Simulation summary

crystal, symmetry, case, measured, theory, remark, result
CuFeON(CN)5, I4mm, -, -, r²SCAN, -, largest atomic magnetic moment 0.73 μ_B; magnetization 0.00 T; min(E_non-FM) − EFM -1 meV per magnetic atom
tetragonal barium amide, "I4₁/amd, No. 141", -, -, r²SCAN, -, magnetic moment per atom 0.00 μB/atom
orthorhombic Hf₂SnO₆, "Pbcn, No. 60", -, -, r2SCANh, -, magnetic moment per atom 0.00 μB/atom
Cs3As7, P-1, no spin, -, r2SCAN+rVV10, -, ΔHf -0.49 eV atom⁻¹
orthorhombic Na₂ZnSi, "Cmcm, No. 63", -, -, r²SCAN, -, atomic volume 22.6 Å³ per atom
hexagonal lithium zinc phosphide, "P6₃mc, No. 186", -, -, r²SCAN, -, ΔHf -0.61 eV atom⁻¹
tetragonal Rb₂MnTaS₄, "P4₂22, No. 93", -, -, r2SCAN+rVV10, -, spin polarisation of the current along its most favourable direction 0.0 %; largest altermagnetic band splitting 0.00 eV; average AM spin splitting 0.000 eV; altermagnetic (AM) stabilisation energy ΔE = min(E_non-AM) − min(EAM) -0.3 meV per magnetic atom
orthorhombic Rb₂CuBr₂Cl₂, "Cmce, No. 64", -, -, r2SCAN+rVV10, -, spin polarisation of the current along its most favourable direction 0.0 %; largest altermagnetic band splitting 0.00 eV; average AM spin splitting 0.000 eV; altermagnetic (AM) stabilisation energy ΔE = min(E_non-AM) − min(EAM) -21.2 meV per magnetic atom
orthorhombic TaVNi₂B₆, "Amm2, No. 38", -, -, r²SCAN, -, ΔHf -0.35 eV atom⁻¹
PbFCl-type praseodymium oxychloride, "P4/nmm, No. 129", -, -, r²SCAN, -, ρ 5.59 g cm⁻³; energy relative to competing phases -201 meV/atom
orthorhombic LuBiO₃, "Pnma, No. 62", -, -, HSE06, -, calculated minimum direct energy gap 3.97 eV
rhombohedral Ca₅CdSn₃, "R3̄m, No. 166", -, -, r²SCAN, -, magnetic moment per atom 0.00 μB/atom
cubic LuAg₂Al, "Fm3̄m, No. 225", -, -, r²SCAN, -, bulk modulus K 100 GPa
MgBe4BN2, R-3m, -, -, GGA-PBE, -, atomic volume 7.8 Å³ per atom
orthorhombic Cs₂KMgCl₅, "Pmm2, No. 25", -, -, r2SCAN+rVV10, -, magnetic moment per atom 0.00 μB/atom
Na2PdC2, Fddd, -, "Na2PdC2 (P-3m1): smallest direct gap = 2.09 eV (powder, diffuse reflectance)", r2SCAN+rVV10, -, calculated minimum direct energy gap 1.55 eV
orthorhombic cesium tellurate, "Pnma, No. 62", -, -, r²SCAN, -, ρ 4.54 g cm⁻³; energy relative to competing phases -115 meV/atom; cohesive energy per atom 3.67 eV atom⁻¹
BaPd2SbF, P4/nmm, -, -, r2SCAN+rVV10, -, atomic volume 22.7 Å³ per atom
TiTa2Os4IrB2, P4/mbm, -, -, GGA-PBE, -, atomic volume 13.4 Å³ per atom
A15 trichromium silicide, -, -, "shear modulus = 137 GPa, Young's modulus = 350 GPa", GGA-PBE, -, modulus of rigidity 155 GPa; Young's modulus 384 GPa
monoclinic IrSbAs, "P2₁/c, No. 14", -, "density = 11.04 g/cm³ (arsenopyrite, 298 K)", r²SCAN, -, ρ 10.76 g cm⁻³; cohesive energy per atom 4.60 eV atom⁻¹
tetragonal TlPH₄I₄, "I4₁/a, No. 88", -, -, HSE06+D3, -, ΔHf -0.19 eV atom⁻¹
rhombohedral Li₆Mg₃Bi₄, "R3m, No. 160", -, -, r²SCAN, -, ρ 5.07 g cm⁻³; energy relative to competing phases 16 meV/atom; cohesive energy per atom 2.38 eV atom⁻¹
orthorhombic TiNbF₈, "Cmmm, No. 65", -, -, HSE06, -, atomic volume 14.2 Å³ per atom
hexagonal Mn₂Au, "P6/mmm, No. 191", -, -, GGA-PBE, -, ρ 11.54 g cm⁻³; energy relative to competing phases 177 meV/atom; cohesive energy per atom 3.49 eV atom⁻¹; density of states at the Fermi level 0.65 per eV per atom
cubic V₆SbTe, "Pm3̄, No. 200", -, -, r²SCAN, -, ΔHf -0.24 eV atom⁻¹
monoclinic K₂Li₃Mn₃O₈, "C2, No. 5", -, -, r2SCAN+U, -, ΔHf -1.82 eV atom⁻¹
hexagonal CaLaSn, "P6₃/mmc, No. 194", -, -, r²SCAN, -, atomic volume 31.2 Å³ per atom
trigonal Ti₃Pt₃Sn₂Ge, "P3m1, No. 156", -, -, r²SCAN, -, ΔHf -0.93 eV atom⁻¹
CdZn2MnS4, P3m1, -, -, r²SCAN, -, magnetic moment per atom 0.00 μB/atom
LiFe6Ge4, R-3m, -, -, r²SCAN, -, magnetic moment per atom 0.00 μB/atom
monoclinic Li₁₇Cr₇O₂₄, "C2, No. 5", -, -, r²SCAN, the magnetic order is undecided, largest atomic magnetic moment 1.64 μ_B; magnetization 0.32 T